With r2SCAN+rVV10, we obtain for 1T-TiSe2 (P-3m1) (at 3 GPa) a V/N of 21 Å³/atom. Experimentally, TiSe2 (P-3m1) at ambient pressure has a volume of 21.80 Å³/atom (diffraction).
Calculations on titanium nitride with SCAN yield a V/N of 9 Å³/atom. Experiment gives it a volume of 9.49 Å³/atom (diffraction).
With DFT-PBEsol, we obtain for Pb2ZrTiO6 (Pmm2) (-0.5% biaxial strain in the (001) plane) a V/N of 14 Å³/atom.
With PBEsol+U, we obtain for InGaZnO4 (R3m) a V/N of 12 Å³/atom.
With DFT-PBE, we obtain for YFeNi4Se8 (F-43m) (at 1.5 GPa) a V/N of 20 Å³/atom.
With DFT (LDA), we obtain for geikielite (MgTiO3) (R-3) (at 2.5 GPa) a V/N of 10 Å³/atom. Experiment gives MgTiO3 (R-3) at ambient pressure a volume of 10.26 Å³/atom (diffraction).
With DFT-r2SCAN, we obtain for L12-ordered Fe3Pt (+1% biaxial strain in the (001) plane) a V/N of 13 Å³/atom. In experiments on unstrained Fe3Pt (Pm-3m), the volume is 12.97 Å³/atom (diffraction).
Calculations on B11 TiCu with DFT-PBEsol yield a V/N of 14 Å³/atom. Measurements on TiCu (P4/nmm) find a volume of 14.22 Å³/atom (diffraction).